Computed values

SevenNet-0 (machine-learned potential) run on SrBaO4 (C2/m, no. 12) finished: atomic volume = 16.4 Å³/atom
DFT-PBEsol run on CsCl-type CsBr (Pm-3m), -2.4% biaxial strain in the (110) plane finished: atomic volume = 37.1 Å³/atom
DFT-r2SCAN run on SnMg2SiN4 (I-42m, no. 121), under uniaxial strain of -0.5% in the [001] direction finished: E_onset (α = 10 μm⁻¹) = 3.861 eV, R(589 nm) = 16.27 %, 589 nm refractive index = 2.353, extinction coefficient κ (λ = 589 nm) = 0.000, 193 nm refractive index = 2.312, extinction coefficient κ (λ = 193 nm) = 1.044
TPSS run on La4O3 (I4/mmm, no. 139) finished: N(E) within ~0.2 eV of EF = 0.670 states/eV per atom
MS1 run on tricobalt nitride (P6_322, no. 182) finished: magnetic moment = 0.79 Bohr magnetons per atom
DFT-r2SCAN run on CV2 (P-3m1, no. 164), (11-20)-plane biaxial strain: -1% finished: atomic volume = 10.6 Å³/atom; vs measured: unstrained CV2 (Pbcn): volume 10.99 Å³/atom (diffraction)
PET-MAD-S 1.6 (machine-learned potential) run on InTi5 (Cmmm, no. 65) finished: atomic volume = 17.9 Å³/atom
PET-OMat-S (machine-learned potential) run on Rh6Zn3Al2Ga (Cmmm) finished: lowest zone-centre optic mode frequency (negative when imaginary) = 94.05 1/cm
PET-OMAD-S (machine-learned potential) run on rock-salt LuBi (Fm-3m) (remark: without LO-TO splitting) finished: top zone-centre optical mode = 99 1/cm
SOGGA run on Co3PtB2 (Fmm2, no. 42) finished: magnetic moment = 0.54 Bohr magnetons per atom
DFT-HSE06 run on TlLaSeTe (P-6m2, no. 187), using the YTlSeTe cell parameters finished: calculated minimum direct band gap = 2.384 eV, G_VRH = 21.59 GPa, E_Hill = 56.34 GPa, c11 = 70.16 GPa, c12 = 35.15 GPa, c13 = 36.21 GPa
PET-OMat-S+D3(BJ) (machine-learned potential) run on FeO4 (I-42m, no. 121) finished: bulk elastic modulus = 8 GPa
DFT-r2SCAN run on Ag3RuSc4 (P4/mmm, no. 123) finished: ΔEf = -0.40 eV/atom
DFT (LDA) run on TaNa3Se4 (I-42m, no. 121) finished: c33 = 27.88 GPa, c44 = 2.82 GPa, Poisson's ratio νH in the Hill approximation = 0.436, aggregate compressional wave velocity VP = 2.711 km s⁻¹, transverse acoustic velocity vT in polycrystalline form = 0.910 km s⁻¹, elastic-constant Debye temperature TD = 99.00 K
HSE06+D3 run on C16H4F6P2S2 (P-1, no. 2) finished: conduction-band effective mass = 3.29 m0
DFT (LDA) run on C3H9In (P42/n), at 1.5 GPa finished: calculated band-gap energy = 4.05 eV
DFT-r2SCAN run on PbSb2O6 (P-31m), -4.5% biaxial strain in the (0001) plane finished: length of lattice vector a = 5.079 Å, c lattice constant = 5.692 Å, ρ_calc = 7.140 g/cm3, average nearest-neighbor distance ⟨dNN⟩ = 2.032 Å, smallest first-neighbour distance of antimony = 1.968 Å, maximum distance from Sb to its first-shell neighbors = 1.968 Å; vs measured: unstrained PbSb2O6 (hexagonal, P-31m): a = 5.298, c = 5.375 Å (X-ray diffraction)
MACE-MPA-0 (machine-learned potential) run on BAl4P4As (I-4, no. 82) finished: G_VRH = 43.80 GPa, E_Hill = 113.9 GPa, c11 = 142.4 GPa, c12 = 67.11 GPa, c13 = 74.48 GPa, c33 = 136.5 GPa
DFT-PBEsol run on Ni2Co3CuTa2 (Cmmm, no. 65) (remark: without LO-TO splitting) finished: top zone-centre optical mode = 290 1/cm
DFT-PBEsol run on Ni3FeS4 (P-43m, no. 215) finished: atomic volume = 16.0 Å³/atom
r2SCAN+rVV10 run on CaH2S2 (P-3m1, no. 164), using the SrH2S2 cell parameters finished: calculated band-gap energy = 3.95 eV
MACE-MPA-0 (machine-learned potential) run on PtTi2Zr (Ama2, no. 40) finished: ΔEf = -0.55 eV/atom
DD-r2SCANH+SOC run on C8H4Cl2O2 (C2/c, no. 15) finished: calculated band-gap energy = 6.13 eV
BEEF-vdW run on MnScCl5 (C2/c, no. 15), parallel magnetic moments finished: magnetic moment = 0.71 Bohr magnetons per atom
DFT-r2SCAN run on Zr5MnSb3 (P63/mcm), spins alternating (0001) planes finished: N(E) within ~0.4 eV of EF = 0.740 states/eV per atom, max. atomic spin moment ms = 3.705 Bohr magnetons, E − EFM (FM-initialized reference) = 60.54 meV per Mn atom
MS-PBEl run on LuLaGeN2O2 (P3m1, no. 156) finished: conduction-band effective mass = 0.54 m0
MACE-MPA-0 (machine-learned potential) run on Al2Rh2Y (I4/mmm, no. 139), using the YCo2Al2 cell parameters finished: bulk elastic modulus = 205 GPa
DFT-HSE06 run on SnAl2PbO6 (P4/mmm, no. 123) finished: calculated band-gap energy = 0.00 eV
SevenNet-0 (machine-learned potential) run on FeHfSb (P6_3mc, no. 186) finished: bulk elastic modulus = 130 GPa
DFT-PBEsol run on Ta2RuCo3Ni2 (Cmmm) finished: ΔEf = -0.29 eV/atom
DFT-PBEsol run on Pb3STe2 (P3m1, no. 156) finished: ρ_calc = 6.535 g/cm3, average nearest-neighbor distance ⟨dNN⟩ = 2.998 Å, length of lattice vector a = 5.329 Å, c lattice constant = 18.78 Å, mean bond length between the Pb site and its 4 nearest neighbours = 3.065 Å
DFT-PBEsol run on ScKS2 (C2, no. 5) finished: atomic volume = 34.4 Å³/atom; vs measured: ScKS2 (R-3m): volume 22.76 Å³/atom (292 K, diffraction)